First-principles data

compound & space group & method & remark & formation energy [eV/atom] & observed \\
\hline
Hf2SnSiO8 & I-4m2 & r2SCAN+rVV10 & doubtful: it includes the strain energy of another functional's geometry & -3.10 & - \\
LaBiAl$_2$O$_6$ & I$\bar{4}$2m, #121 & PBEsol & - & -2.78 & - \\
BiS$_2$ & P6$_3$/mmc, #194 & r2SCAN+D4 & - & 0.00 & - \\
monoclinic GaTaS₂Se₂ & Pm & r2SCAN+D3(BJ) & - & -0.81 & - \\
Al$_6$C$_3$P$_2$ & R$\bar{3}$m, #166 & PBE & - & -0.16 & - \\
PbSiGe2 & Pmm2 & r²SCAN & doubtful: it includes the strain energy of another functional's geometry & 0.21 & - \\
wolframite-type InVO$_4$ & P2/c, #13 & TPSS & doubtful: it includes the strain energy of another functional's geometry & -1.97 & - \\
2H-SiC & - & MACE-MPA-0+D3(BJ) (machine-learned potential) & - & -0.31 & SiC (F-43m): formation enthalpy -73.1 kJ/mol (give or take 0.033, at 298 K) \\
Cu$_2$HgSiTe$_4$ & I$\bar{4}$, #82 & PET-MAD-S 1.6 (machine-learned potential) & - & -0.14 & - \\
PdNiB$_2$ & Pmn2$_1$, #31 & PBEsol & - & -0.16 & - \\
LaFePtSi2 & I-4m2 & RPBE & - & -0.79 & - \\
YAl$_3$O$_6$ & R3, #146 & r²SCAN & doubtful: it includes the strain energy of another functional's geometry & -3.43 & - \\
Hf$_2$TaSe$_6$ & P$\bar{3}$m1, #164 & rev-vdW-DF2 & - & -1.14 & - \\
Pb2LaNbO6 & Pmm2 & LDA & - & -2.45 & - \\
Hf$_2$WTiO$_8$ & Cmm2, #35 & PBEsol & - & -3.02 & - \\
ordered ZnSe$_{0.5}$Te$_{0.5}$ & P3m1, #156 & PBE & - & -0.56 & - \\